Calculated properties

Experiment gives InGaP2 (alloy, F-43m) a band gap of 1.9 eV (295 K). SCAN0 gives InGaP2 (P-421m) (periodic 2/2 multilayer) a theoretical band gap of 2.77 eV. DFT-HSE06 predicts that ScAlTe3 (Imm2) (periodic 1/1 multilayer) (remark: doubtful) has a mean electron effective mass of 1.26 m_e. TM gives Pb3SnSeSTe2 (Cm) (periodic 1/1 multilayer) a median energy of the optical transitions of 2.326 eV. DFT-PBEsol predicts that Cs2AuCuSe2 (C2/m) has a shear modulus (Hill average) of 6.02 GPa, a Young's modulus (Hill average) of 16.01 GPa, a Poisson's ratio (Hill average) of 0.329, a longitudinal speed of sound in a polycrystal of 2.146 km/s, a transverse speed of sound in a polycrystal of 1.082 km/s and an elastic Debye temperature of 108.6 K. DFT-HSE06 predicts that LiNbRuPb (F-43m) has a lattice constant a of 6.350 Å, a density of 10.59 g/cm³, a mean distance to the nearest neighbour of 2.750 Å and a mean distance from Ru to its 8 nearest neighbours of 2.750 Å. MS1 gives FePdNi2 (P4/mmm) a net magnetic moment of 1.31 μB/atom. DFT-HSE06 predicts that Mg2TaPd3 (P4/mmm) has a density of states within about 0.4 eV of the Fermi level of 0.348 states/eV per atom. mBEEF predicts that IrIn4 (Fmmm) has a density of states within about 0.4 eV of the Fermi level of 0.562 states/eV per atom. SevenNet-0 (machine-learned potential) gives Zr3GaC (Cmcm) a volume of 18.0 Å³/atom. DFT-HSE06 gives La2Au2AlInGa4 (Pmm2) (periodic 1/1 multilayer) a formation energy of -0.72 eV/atom. DFT-r2SCAN gives vanadium monoantimonide (P6/mmm) a density of 7.400 g/cm³, a mean distance to the nearest neighbour of 2.737 Å, a lattice constant a of 5.486 Å, a lattice constant c of 4.461 Å and a mean distance from Sb to its 6 nearest neighbours of 2.738 Å. SevenNet-0 (machine-learned potential) predicts that Ti2ZnCdMg4 (P4/mmm) (periodic 1/1 multilayer) (remark: not the ground state) has a bulk modulus of 57 GPa. BEEF-vdW gives Co2HfSiGe (P4/mmm) (periodic 2/2 multilayer) a formation energy of -0.54 eV/atom. TASK gives Cu2Ni2InSb (Imm2) (periodic 1/1 multilayer) a density of states within about 0.4 eV of the Fermi level of 0.549 states/eV per atom. GFN1-xTB (tight binding) gives Ti2SeS (P-6m2) (1 + 1 superlattice) a density of states within about 0.4 eV of the Fermi level of 3.191 states/eV per atom. DFT-PBEsol predicts that Y3Sc3Zn2N2 (R-3m) (1 + 1 superlattice) has an elastic Debye temperature of 463.6 K. DFT-r2SCAN predicts that Ba2PtCuBi2 (P-6m2) has a formation energy of -0.79 eV/atom. DFT-PBEsol gives Ni4CuAgPb2 (Pmm2) (periodic 1/1 multilayer) a formation energy of 0.15 eV/atom. LAK predicts that MgPd3 (Pmmn) has a theoretical band gap of 0.00 eV. rSCAN gives MgHgCd2Se4 (P2221) (periodic 2/2 multilayer) a mean electron effective mass of 0.10 m_e. When NbO2 (I41/a) is measured, the volume is 11.72 Å³/atom (diffraction). DFT-PBEsol gives rutile NbO2 (P42/mnm) a volume of 11.7 Å³/atom. DFT-r2SCAN predicts that Ti6NiPt (Pm-3) (periodic 1/1 multilayer) has a density of 7.291 g/cm³, a mean distance to the nearest neighbour of 2.523 Å, a lattice constant a of 4.976 Å, a mean distance from Pt to its 12 nearest neighbours of 2.793 Å and a mean distance from Ni to its 12 nearest neighbours of 2.770 Å. MACE-MPA-0 (machine-learned potential) gives YLuTa2N4 (P-3m1) (3 + 3 superlattice) a volume of 11.7 Å³/atom. In experiments on ZrC (Fm-3m), the volume is 12.98 Å³/atom (298 K, diffraction). r²SCAN+rVV10 predicts that rock-salt ZrC (Fm-3m) has a volume of 13.0 Å³/atom.